First-principles data

Compound & Symmetry & Case & lab value & Theory & Remark & Result \\
\hline
FrCrSe2 & R-3m, #166 & - & - & r²SCAN & - & net magnetization 0.8 μB/atom \\
hexagonal Mn3Sn & - & - & - & LDA & - & net magnetization 2.3 μB/atom \\
MgC2 & P42/mnm, #136 & (110)-plane biaxial strain: +1.5%, cell clamped out of plane & - & G0W0+BSE & - & lowest direct exciton binding energy 0.523 eV; BSE refractive index at 589 nm 2.003 \\
Cs3PSeS2 & Cm, #8 & Cm configuration, 33% heteroatomic pairs & - & DD-RSH-CAM & - & calculated bandgap 3.9 eV \\
Ca2Pt2In & Immm, #71 & - & - & PET-OMat-S (machine-learned potential) & without LO-TO splitting & top zone-centre optical mode 198 cm^-1 \\
YLuSb & P4/nmm & - & - & PET-MAD-S 1.6 (machine-learned potential) & - & elastic stiffness constant C44 28.51 GPa; Poisson's ratio (Voigt–Reuss–Hill average) 0.277; longitudinal wave velocity of the polycrystalline aggregate 3.602 km/s; shear sound speed (polycrystalline) 2.001 km/s; Θ_D (elastic) 220.1 K \\
C26H12Cl4GaTe14 & P21/m & - & - & rVV10 & doubtful: the average over energy may be far from the value at the Fermi level itself, and can even change the other way & density of electronic states g(E) within roughly 0.4 eV on either side of the Fermi level 0.073 states/eV per atom \\
Zr6AuBi2 & P-62m, #189 & - & - & vdW-DF-cx & without LO-TO splitting & top zone-centre optical mode 206 cm^-1 \\
AlGaS2Te & P43, #78 & - & - & TASK & - & reciprocal of the direction-averaged inverse hole effective mass 1.925 mₑ \\
Ti2MnPt2CuMg2 & P-4m2, #115 & - & - & GGA-PBEsol & - & ρ 9.413 g/cm³; ⟨d_NN⟩ 2.619 angstrom; lattice parameter a 4.307 angstrom; c-axis lattice parameter 6.211 angstrom; average nearest-neighbor distance at the 8-coordinate Mg site 2.655 angstrom \\
Co2PtPd & P4/mmm, #123 & ε_[001] = -1%, uniaxial & - & GGA-PBEsol & - & net magnetization 1.1 μB/atom \\
Zr2AlO & P63/mmc, #194 & - & - & GGA-PBEsol & - & frequency of the lowest Γ-point optical mode (negative values denote imaginary frequencies) 79.74 cm^-1 \\
MgCoAu2B & P4/mmm & on the lattice of MgCoCu2B & - & GGA-PBEsol & - & density of electronic states g(E) within roughly 0.2 eV on either side of the Fermi level 0.537 states/eV per atom; spin polarization near the Fermi level -35.64 %; largest atomic spin magnetic moment 0.501 Bohr magnetons \\
SnPt2S3Se3 & P3m1, #156 & - & - & r2SCAN+D3(BJ) & - & electron band mass 0.50 mₑ \\
Bi12HfO20 & I23, #197 & - & - & MACE-MPA-0 (machine-learned potential) & - & longitudinal wave velocity of the polycrystalline aggregate 2.982 km/s; shear sound speed (polycrystalline) 1.702 km/s; Θ_D (elastic) 218.8 K \\
Ru2NiSn & P4/mmm, #123 & - & - & GGA-PBEsol & - & frequency of the lowest Γ-point optical mode (negative values denote imaginary frequencies) 58.45 cm^-1 \\
HfMn2Zn3 & P4/mmm, #123 & - & - & r2SCAN+SOC & not the ground state & density of electronic states g(E) within roughly 0.2 eV on either side of the Fermi level 0.531 states/eV per atom; largest atomic spin magnetic moment 3.824 Bohr magnetons; magnitude of the largest atomic orbital magnetic moment 0.007 Bohr magnetons \\
cubic Fe3O4 & - & ε_[110] = +1%, uniaxial & unstrained Fe3O4 (Fd-3m): ordered moment = 3.7 μB (powder, for Fe, 298 K, B (octahedral) site, room temperature uncertain) & MS-PBEl & - & density of electronic states g(E) within roughly 0.4 eV on either side of the Fermi level 0.316 states/eV per atom; spin polarization near the Fermi level -86.79 %; largest atomic spin magnetic moment 3.769 Bohr magnetons \\
BaPtTeS6 & P-31m, #162 & - & - & MS2 & doubtful: it includes the strain energy of another functional's geometry & energy relative to the P312 ordering 110.7 meV atom⁻¹ \\
CaCu4As2 & P42/mnm, #136 & - & - & OFR2 & doubtful: it includes the strain energy of another functional's geometry & enthalpy of formation -0.4 eV/atom \\
spinel MgSc2S4 & - & ε_[001] = -1.5%, uniaxial & unstrained MgSc2S4 (Fd-3m): band gap = 3.0 eV (powder, 300 K, optical) & LDA & - & calculated E_g^dir 1.340 eV \\
ZrMnIr & Imma, #74 & (001) plane strained biaxially by -0.75% & - & r²SCAN & - & net magnetization 0.0 μB/atom \\
LuBi & Pm-3m & - & - & MACE-MPA-0 (machine-learned potential) & - & enthalpy of formation -0.5 eV/atom \\
BaPd2O3 & Cmmm, #65 & - & - & PET-OMat-S (machine-learned potential) & without LO-TO splitting & top zone-centre optical mode 574 cm^-1 \\
ZrHfMoN3 & I4mm, #107 & - & - & MACE-MPA-0 (machine-learned potential) & - & bulk modulus 289 GPa \\
Cd6LaSc & P4/mmm, #123 & (001)-plane biaxial strain: +1.6%, cell clamped out of plane & - & PET-OMAD-S (machine-learned potential) & - & E_strain 4.185 meV atom⁻¹; mean biaxial stress (tension positive) 1.792 GPa \\
FePt4Zn & P4/mmm, #123 & - & - & PBEsol+DMFT & - & largest paramagnetic-state d-shell local moment at long times 2.613 Bohr magnetons; largest instantaneous d-shell magnetic moment 2.829 Bohr magnetons \\
BaBi2O4 & Fd-3m & on the lattice of BaLu2O4 & - & GGA-PBEsol & - & electron band mass 0.40 mₑ \\
ZrTe3Se & Ama2 & - & - & optB88-vdW & - & density of electronic states g(E) within roughly 0.2 eV on either side of the Fermi level 0.254 states/eV per atom \\
PdAgSn6 & R-3, #148 & constrained to the NiAgSn6 lattice & - & HSE & - & density of electronic states g(E) within roughly 0.2 eV on either side of the Fermi level 0.289 states/eV per atom \\
Sc3Ga & P63/mmc, #194 & - & - & rMS-RPBEl & - & enthalpy of formation -0.3 eV/atom \\
Zr4Ti2BSb2 & Amm2 & +1% biaxial strain in the (100) plane & - & r²SCAN & - & V/N 20 Å³/atom \\